First-principles data

Within r²SCAN+rVV10, alpha-Mg3As2 (spin polarisation off) is found to have a cell volume per atom of 23 Å^3/atom. As measured, Mg3As2 (Ia-3) has a volume of 23.43 Å³/atom (diffraction).